When tetragonal O<sub>3</sub>PbTi is calculated with DFT-PBEsol (remark: without LO-TO splitting), the highest Γ-point phonon frequency is 653 cm-1. Experiment gives O3PbTi (P4mm) a highest zone-centre phonon of 626.8 cm⁻¹ (tetragonal perovskite, ceramic, 300 K, unpolarised Raman).

We ran DFT-PBEsol on Ga<sub>2</sub>O<sub>7</sub>Zn<sub>4</sub> (#194) (+0.75% uniaxial strain along [11-20]) and found that its mean atomic volume is 11.3 Å3/atom.

When HgTe<sub>2</sub>Zn (#31) (on the lattice of PbZnTe2) is calculated with rev-vdW-DF2, the average nearest-neighbour interatomic distance is 2.646 Å and the Hg-site bond length averaged over the 3 nearest neighbours is 2.802 Å.

We ran PET-OMat-S (machine-learned potential) on Ni6Ge2Si (P-6) and found that its bulk modulus B<sub>0</sub> is 175 GPa.

When Lu<sub>2</sub>Ni<sub>3</sub>Si<sub>5</sub> (#72) is calculated with DFT (r2SCAN), the average DOS within approximately ±0.4 eV of the Fermi level is 0.251 states/eV per atom.

When Al<sub>2</sub>O<sub>6</sub>ScY (#164) is calculated with DFT-PBE, the ρ<sub>calc</sub> is 4.174 g cm⁻³, the average nearest-neighbour interatomic distance is 1.937 Å, the a-axis length is 3.359 Å, the length of lattice vector c is 11.56 Å and the Sc-site bond length averaged over the 6 nearest neighbours is 2.165 Å.

We ran HSE06@PBE on InNbO<sub>6</sub>Sr<sub>2</sub> (#225) and found that its computed energy gap is 5.63 eV.

We ran SevenNet-l3i5 (machine-learned potential) on In2CoSn (P3m1) and found that its mean atomic volume is 21.8 Å3/atom.

We ran SevenNet-0 (machine-learned potential) on Mo<sub>2</sub>Si<sub>6</sub>W (#21) (-1.5% biaxial strain in the (010) plane) and found that its ΔE vs. the undeformed cell is 4.107 meV/atom and its ⟨σ<sub>∥</sub>⟩ (tension positive) is -3.262 GPa.

When geikielite (MgTiO3) (R-3) is calculated with PET-OMat-S (machine-learned potential), the mean atomic volume is 10.5 Å3/atom. In experiments on it, the volume is 10.25 Å³/atom (diffraction).

We ran MACE-MPA-0 (machine-learned potential) on Cu3Ga (Pmmm) and found that its mean atomic volume is 12.7 Å3/atom.

When cubic perovskite FeO<sub>3</sub>Sr (#221) (no spin) is calculated with DFT-PBE, the mean atomic volume is 11.0 Å3/atom.

When PdNiSi2 (P4mm) is calculated with DFT-PBEsol, the bulk modulus B<sub>0</sub> is 179 GPa.

We ran DFT-PBE on Bi<sub>4</sub>MnReSr<sub>2</sub> (#119) (remark: doubtful) and found that its average DOS within approximately ±0.2 eV of the Fermi level is 0.558 states/eV per atom, its spin polarisation in the vicinity of the Fermi level is -14.94 % and its largest atomic spin magnetic moment is 3.445 μB.

When S<sub>2</sub>SnZn (#160) (on the lattice of SnZnSe2) is calculated with GLLB-SC, the CBM effective mass is 0.47 m0.

We ran DFT-PBE on LaAlGe (I41md) (+0.75% uniaxial strain along [110]) and found that its average DOS within approximately ±0.2 eV of the Fermi level is 0.244 states/eV per atom, its ΔE vs. the undeformed cell is 0.562 meV/atom and its uniaxial tensile stress (negative in compression) is 0.902 GPa.